Computed values

Crystal; Space group; Case; Theory; Remark; Result; observed
MnFeS3; #11; (010)-oriented surface, 8.1 Å slab; DFT-r2SCAN; -; "electronic DOS in a window of about ±0.2 eV centered on the Fermi energy 0.422 states/eV per atom; DOS spin polarization near EF 64.34 %; largest on-site spin moment 3.562 Bohr magnetons"; -
Sc3IrGa2Al3; -; (10-10) film, about 12 Å thick (on the ordered crystal's own axes); DFT-r2SCAN; -; electronic DOS in a window of about ±0.2 eV centered on the Fermi energy 0.553 states/eV per atom; -
CoNi2Ga3; #123; -; DFT-PBEsol; -; "electronic DOS in a window of about ±0.2 eV centered on the Fermi energy 0.544 states/eV per atom; polycrystalline shear modulus in the Voigt-Reuss-Hill approximation 56.39 GPa; isotropic Young's modulus in the Voigt–Reuss–Hill (VRH) scheme 153.5 GPa; stiffness matrix element C11 225.2 GPa; stiffness matrix element C12 157.8 GPa; stiffness matrix element C13 172.9 GPa"; -
RuIrCo3; #44; (010)-oriented surface, 7.1 Å slab; DFT-HSE06; -; "electronic DOS in a window of about ±0.2 eV centered on the Fermi energy 0.380 states/eV per atom; DOS spin polarization near EF -28.78 %; largest on-site spin moment 2.226 Bohr magnetons"; -
Pt4Ni5; #139; (100)-oriented surface, 3.9 Å slab; DFT-HSE06; doubtful: the cells may be in different spin or electronic states, so their differences needn't come from the stated change; "electronic DOS in a window of about ±0.2 eV centered on the Fermi energy 0.300 states/eV per atom; DOS spin polarization near EF -13.83 %; largest on-site spin moment 1.297 Bohr magnetons"; -
Pd2In; #12; (110)-oriented surface, 11.1 Å slab; DFT-HSE06; -; electronic DOS in a window of about ±0.2 eV centered on the Fermi energy 0.283 states/eV per atom; -
Hf3Au2CuAl3; #189; -; DFT-PBEsol; -; "electronic DOS in a window of about ±0.2 eV centered on the Fermi energy 0.393 states/eV per atom; polycrystalline shear modulus in the Voigt-Reuss-Hill approximation 70.29 GPa; isotropic Young's modulus in the Voigt–Reuss–Hill (VRH) scheme 182.1 GPa; stiffness matrix element C11 230.1 GPa; stiffness matrix element C12 94.21 GPa; stiffness matrix element C13 123.6 GPa"; -
UAu2; P6/mmm; -; DFT-PBEsol; not the ground state; "electronic DOS in a window of about ±0.2 eV centered on the Fermi energy 1.695 states/eV per atom; mean Fermi speed 1.828 10⁵ m/s; DOS spin polarization near EF 71.46 %; largest on-site spin moment 1.871 Bohr magnetons"; ordered moment 1 μB (for U, 2 K, magnetometry and neutron diffraction)
Pd3S2; #155; (10-11)-oriented surface, 17.5 Å slab; DFT-r2SCAN; -; electronic DOS in a window of about ±0.2 eV centered on the Fermi energy 0.397 states/eV per atom; -
La3FeC3; #63; (001)-oriented surface, 13.6 Å slab; HSE03; -; "electronic DOS in a window of about ±0.2 eV centered on the Fermi energy 0.327 states/eV per atom; DOS spin polarization near EF 9.40 %; largest on-site spin moment 1.821 Bohr magnetons"; -
BaY3Ru; -; (001) film, about 13 Å thick (on the ordered crystal's own axes); DFT-PBEsol; -; electronic DOS in a window of about ±0.2 eV centered on the Fermi energy 1.107 states/eV per atom; -
ScZr2Fe; #62; (110)-oriented surface, 7.7 Å slab; HSE03; -; electronic DOS in a window of about ±0.2 eV centered on the Fermi energy 0.832 states/eV per atom; -
Y4CuIn; P21/m; (010) surface, 7.0 Å film; DFT (LDA); -; electronic DOS in a window of about ±0.2 eV centered on the Fermi energy 1.295 states/eV per atom; -
HfIn2; -; film, in (010) orientation,, film thickness ~14 Å; optB86b-vdW; -; electronic DOS in a window of about ±0.2 eV centered on the Fermi energy 0.430 states/eV per atom; -
Hf4C2AsS; #187; (11-20)-oriented surface, 8.4 Å slab; DFT-PBEsol; -; electronic DOS in a window of about ±0.2 eV centered on the Fermi energy 0.439 states/eV per atom; -
TiSe; #62; (110)-oriented surface, 4.5 Å slab; DFT (LDA); -; electronic DOS in a window of about ±0.2 eV centered on the Fermi energy 1.310 states/eV per atom; -